Computed values

Formula  Symmetry  Case  measured  Theory  Volume [Å³/atom]
Pt3Al  Pm-3m  -  -  DFT-PBEsol  14.5
ErSbO4  I-4m2  -  -  DFT-PBEsol  14.8
AlInO$_3$  No. 194  at 4.5 GPa  -  SevenNet-0+D3(BJ) (machine-learned potential)  10.8
Hf$_2$ScKO$_6$  No. 38  -  -  MACE-MPA-0 (machine-learned potential)  14.1
L12 NiFe$_3$  -  +0.5% uniaxial strain along [001]  -  MACE-MPA-0 (machine-learned potential)  11.6
barium monoferrite (Fe$_2$BaS$_4$)  No. 87  +2% uniaxial strain along [100]  -  CHGNet 0.3.0 (machine-learned potential)  21.1
Sb2O3  Pccn  -  volume = 16.50 Å³/atom (diffraction)  MACE-MPA-0 (machine-learned potential)  18.8
RbLiMgF4  P4/mmm  at 4 GPa  -  SevenNet-l3i5+D3(BJ) (machine-learned potential)  13.9